Simulation summary

MoW2TaS8 [Pmm2] (uniaxially strained by +2.4% along [100], zero transverse strain) was studied in GGA-PBEsol, where its calculated bandgap equals 0.0 eV.

Within rev-vdW-DF2, Hg3In2S6 [P3m1] is found to have a mean atomic volume of 25 A^3/atom.

Within DFT-LDA, NbN [P-62m] is found to have a mean atomic volume of 11 A^3/atom. Experiment gives NbN (Fm-3m) a volume of 10.52 Å³/atom (diffraction).

Within EAM (force field), Al2Cu2Ag [R3m] is found to have a mean atomic volume of 15 A^3/atom.